[r2SCAN] orthorhombic holmium scandium sulfide HoScS₃ (space group Pnma): static k value = 20.1
[r2SCAN] tetragonal AgAlGeO₄ (space group I4̄): static k value = 6.7
[r2SCAN] monoclinic potassium neodymium palladium oxide KNdPdO₃ (space group C2/m): static k value = 12.9
[r2SCAN] hexagonal copper gold aluminum oxide CuAuAl₂O₄ (space group P6̄m2): static k value = 10.5
[r2SCAN] Na(C2H5O2N)(NO3) (space group Cc): static k value = 5.8
[r2SCAN] Y3TaO7 (space group P-1): static k value = 25.7
[r2SCAN and HSE06] rhombohedral magnesium manganese sulfide MgMnS₂ (space group R3m): static k value = 6.9
[r2SCAN] monoclinic CaMgGe₂O₆ (space group C2/c): static k value = 9.2
[r2SCAN and r2SCAN+rVV10] tetragonal copper tungsten selenide Cu₂WSe₄ (space group P4̄2m): static k value = 7.0
[r2SCAN+U and HSE06] CdCrF6 (space group R-3): static k value = 6.9
[r2SCAN] orthorhombic bismuth copper scandium sulfide Bi₂CuScS₅ (space group Cmc2₁): static k value = 23.3
[r2SCAN and r2SCAN+rVV10] rhombohedral yttrium iodide YI₃ (space group R3̄): static k value = 6.8
[r2SCAN] YMgGaS4 (space group Imma): static k value = 13.2
[r2SCAN+U and HSE06] CaNiP4O12 (space group C2/c): static k value = 5.4
[r2SCAN and r2SCAN+rVV10] cubic Ca₄As₂Se (space group Fd3̄m): static k value = 9.0
[r2SCAN and HSE06] rhombohedral palladium ruthenium fluoride PdRuF₆ (space group R3̄): static k value = 5.7
[r2SCAN] triclinic lanthanum molybdenum oxide La₂Mo₂O₉ (space group P1): static k value = 20.6
[r2SCAN] SrSm2Al2O7 (space group I4/mmm): static k value = 19.1 [lab value: SrSm2Al2O7 (alloy, I4/mmm): static permittivity = 21.3 (microwave dielectric measurement)]
[r2SCAN and r2SCAN+rVV10] orthorhombic zirconium selenide ZrSe₃ (space group Cmcm): static k value = 12.2
[r2SCAN+rVV10 and HSE06] triclinic potassium plutonium chloride K₂PuCl₆ (space group P1̄): static k value = 6.2
[r2SCAN+U+rVV10 and HSE06] NH4FeBr3 (space group P1): static k value = 8.5
[r2SCAN and HSE06] monoclinic silver bismuth fluoride AgBi₂F₈ (space group C2/m): static k value = 38.3
[r2SCAN and r2SCAN+rVV10] orthorhombic potassium tantalum arsenide K₇TaAs₄ (space group Pmn2₁): static k value = 10.4
[r2SCAN] Na2S2O3 (space group P21/c): static k value = 5.9
[r2SCAN and r2SCAN+rVV10] monoclinic BiCdO₂Cl (space group P2₁/m): static k value = 14.7
[r2SCAN] triclinic silver zinc indium sulfide AgZn₃InS₅ (space group P1): static k value = 8.9
[r2SCAN] monoclinic strontium gallium arsenide SrGa₂As₂ (space group P2/m): static k value = 17.4
[r2SCAN] orthorhombic SrSbF₅ (space group Pbcm): static k value = 8.8
[r2SCAN+U and HSE06] MnSeO3 (space group P21/c): static k value = 8.5
[r2SCAN+U and HSE06] monoclinic K₂Co(SeO₃)₂ (space group C2/m): static k value = 8.4
[r2SCAN and r2SCAN+rVV10] Al(OH)2Cl·2H2O (space group C2/c): static k value = 4.8
[r2SCAN and HSE06] tetragonal barium silver fluoride BaAgF₄ (space group I4/mcm): static k value = 7.3